Calculated properties

* RaAgO₂ (space group Cmcm): r2SCAN+rVV10 magnetization M 0.00 μ_B/atom
* LiAlF4 (space group Cccm), gap: HSE06, wavelength: 589, thickness: 500: r2SCAN with independent particles and HSE06's gap, at 589 nm index of refraction at λ = 589 nm (if hν is below the direct bandgap) 1.32, refractive-index anisotropy Δn at 589 nm (when below the direct energy gap) 0.005
* Li₃Sn₄ (space group Im-3m): r2SCAN V/N 21.4 Å³ per atom
* Li₂IrPd (space group R-3m): phonons alone in PBEsol, at 300 K electron λ_mfp(300 K) 19.1 nm
* Th₃Pt₃Sb₄ (space group I-43d): r2SCAN calculated smallest direct band-gap energy Eg,dir 1.10 eV
* half-Heusler ZrNiBi: r2SCAN electrical resistivity due to phonon scattering at 300 K in the direction of highest conductivity, calculated with r²SCAN 51.97 μΩ cm, maximum-to-minimum directional resistivity ratio from the r²SCAN functional 1, ρph(77 K) from Ziman's formula with r2SCAN 10.26 μΩ cm, r2SCAN relative temperature coefficient of the electron-phonon resistivity, d(ln ρ)/dT, at 300 K 0.35 % per K, τ_Drude (300 K, r2SCAN) 5.2 fs, plasma energy ħω_p (r2SCAN) 4.25 eV
* Sb₂S₃ (space group Pnma): r2SCAN+rVV10 lowest optical phonon frequency at Γ 18 cm^-1, max. Gamma-point phonon frequency (incl. LO/TO splitting) 350 cm^-1, average frequency ω_avg of the polar lattice vibrations 55 cm^-1
* LiTi₂MoIn₂ (space group P4/mmm): r2SCAN ΔHf -0.28 eV/atom
* Be2GeO4 (space group P-1), temperature: 300, bands: hse06, carriers: electrons, doping: 19: AMSET (r2SCAN's bands fitted to HSE06's, with spin-orbit coupling) thermoelectric power from AMSET for 10¹⁹ electrons/cm³ at 300 K -184 μV K⁻¹, n-type PF_max at 300 K calculated with AMSET 3.7 μW/(cm K²), peak dimensionless figure of merit for electron carriers at 300 K with an assumed phonon thermal conductivity κph 0.10
* Sc₂CO (space group P4/mmm): r2SCAN bulk resistivity at room temperature 19.3 μΩ cm
* Ga₂TeSe₄ (space group I4/m): HSE06 calculated band gap Eg 2.20 eV
* NaSbP₂S₆ (space group P2₁): r2SCAN optical dielectric constant calculated with r2SCAN 5.45
* AgGaGeS₄ (space group I-4): r2SCAN+rVV10 magnetization M 0.00 μ_B/atom
* Sr₆HgRe₁₂O₄₈ (space group P422): r2SCAN mass density 4.66 g/cc, energy relative to competing phases 3 meV atom⁻¹, cohesion energy 5.72 eV/atom
* NaLiO (space group P6₃/mmc): r2SCAN static dielectric constant κ 10.6
* Mg₇H₁₂F₂ (space group C2/m): HSE06 magnetization M 0.00 μ_B/atom
* K₂PdTe₂ (space group Immm): r2SCAN clamped-ion dielectric permittivity ε(∞) 7.06
* Ti₂O₃(CNO)₂ (space group P-1): r2SCAN+rVV10 (remark: without LO-TO splitting) ω_max(Γ) 2257 cm^-1
* CsPt₂Ge₂ (space group I4/mmm): r2SCAN+rVV10 ΔHf -0.48 eV/atom
* LiCaCd (space group Cmcm): r2SCAN V/N 25.1 Å³ per atom
* alpha-LiGaO₂: HSE06 calculated smallest direct band-gap energy Eg,dir 6.13 eV; vs measured: LiGaO2 (orthorhombic, Pna21): band gap 5.6 eV
* Ta₂NiH₂ (space group I4cm): r2SCAN magnetization M 0.09 μ_B/atom
* Li2CuVS4 (space group P-42m): r2SCAN optical dielectric constant calculated with r2SCAN 4.11
* Ba₂BeTiO₅ (space group Imm2): r2SCAN ΔHf -3.10 eV/atom
* ScFeZnGa₄ (space group P4/mmm): r2SCAN signed spin polarisation of the current (majority +, minority −) 0.0 %, smallest principal value of the plasma frequency tensor 3.05 eV, max. eigenvalue of the ωp tensor 3.58 eV, ρλ figure of merit 19.4 10⁻¹⁶ Ω m², resistivity times electron mean free path along the axis where the product is smallest 15.8 10⁻¹⁶ Ω m², ρλ figure of merit along the least favorable axis 21.9 10⁻¹⁶ Ω m²
* MnP-type PdGe: r2SCAN energy width of the hyperbolic regime 0.00 eV, CIELAB chroma 2, L* colour parameter 79, red–green coordinate a* -2, b* value 1, minimum plasma energy over polarizations 4.59 eV
* Tc₂Al₂Ge (space group P-3m1): r2SCAN largest atomic magnetic moment 0.42 μ_B, Js 0.14 T, absolute value of the spin polarization at EF 42 %, energy gain of the FM state over the most stable alternative spin configuration 9 meV per magnetic atom
* ScS (space group P63/mmc): anisotropic Eliashberg theory in PBEsol superconducting critical temperature Tc (anisotropic Migdal–Eliashberg) 0.1 K; vs measured: ScS (Fm-3m): superconducting temperature 4.8 K (by specific heat, on a polycrystal)
* Cd(NH3)2Br2 (space group Cmm2): r2SCAN+rVV10 ΔHf -0.63 eV/atom; vs measured: Cd(NH3)2Br2 (phase not stated): formation enthalpy -131.5 kcal/mol (298 K)
* Rb₂HfAs₂ (space group Ibam): r2SCAN clamped-ion dielectric permittivity ε(∞) 5.55
* Ra₃PbSe (space group Pnma), temperature: 300: Boltzmann equation in PET-MAD, on a structure that the potential relaxed and DFT didn't ratio of coherences' conductivity κC to total lattice thermal conductivity at 300 K (Boltzmann equation, machine-learned force field) 20 %, four-phonon scattering fraction for heat-carrying phonons at 300 K (BTE, MLIP) 15 %, phonon mean-free-path at a normalised accumulated thermal conductivity of 0.5 at 300 K (Peierls–Boltzmann equation, ML interatomic potential) 12.9 nm
* Na4BaSb2 (space group R-3m): HSE06 calculated smallest direct band-gap energy Eg,dir 1.39 eV